DFT results

formula, space group, case, functional, remark, theoretical band gap [eV], expt.
2H-ZnS, -, -1.5% uniaxial strain along [1-100], LDA, -, 1.9, "unstrained ZnS (2H, P63mc): band gap 3.91 eV (2 K, gap at Gamma)"
orthorhombic In2GaAlSb4, Pmm2, -, PBEsol, doubtful: the gap is so narrow that the bands may be crossed or inverted, 0.0, -
3R-MoS2, R3m, +2% uniaxial strain along [1-100], rVV10, -, 0.7, -
cubic BaF2, Fm-3m, started as C2/m, N12-SX, -, 8.9, band gap 10.6 eV
rhombohedral LuInTe2, R3m, -, N12, -, 0.0, -
orthorhombic Ni3Pd3In2Sn4, Imm2, -, PBEsol, -, 0.0, -
monoclinic YClI2, C2/m, -, HSE06+D3, -, 4.0, -
orthorhombic HfNbW2C4, Cmmm, -, HSE06, -, 0.0, -
monoclinic ZrNbCN, P21/m, -, HSE06, -, 0.0, -
Ag2In2Zr2Te3Se3, Pm, -, HSE06, -, 0.6, -
Ag2CuMg, Pmm2, -, PBEsol+SOC, -, 0.0, -
tetragonal ordered Hf0.75Zr0.25C, I4/mmm, -, WC, -, 0.0, -
cubic Li2AuI, Fm-3m, -, LDA (VWN), doubtful: the gap is so narrow that the bands may be crossed or inverted, 0.1, -
tetragonal Rh3Sb, I4/mmm, -, HSE06, -, 0.0, -
tetragonal Sn5C, I-4m2, -, HSE06, -, 0.0, -
hexagonal TiPtGe, P-62m, -, HSE12+SOC, -, 0.0, -
HoCo3B2, P6/mmm, +3% uniaxial strain along [11-20], PBEsol+SOC, -, 0.0, -
In2Al2N3As, Cmm2, -, r²SCAN+D4, -, 0.0, -
orthorhombic PdSiSO2, Pmma, at 4 GPa, HSE06, doubtful, 1.2, -
triclinic H2GaCl5, P1, -, GW (G0W0 from r²SCAN), -, 7.9, -
tetradymite-type Sb2SeTe2, -, +6.75% shear strain between [1-100] and [0001], sX-LDA, doubtful: the gap is so narrow that the bands may be crossed or inverted, 0.1, "unstrained Sb2SeTe2 (R-3m): band gap 0.34 eV (296 K, optical transmission)"
cubic Co2GaGe, Fm-3m, +3% biaxial strain in the (001) plane, r²SCAN+SOC, -, 0.0, -
orthorhombic Ca4MgTe5, Immm, +2% biaxial strain in the (001) plane, HSE06, -, 2.4, -
tetragonal TiAgAl2, P4/mmm, -, r²SCAN, -, 0.0, -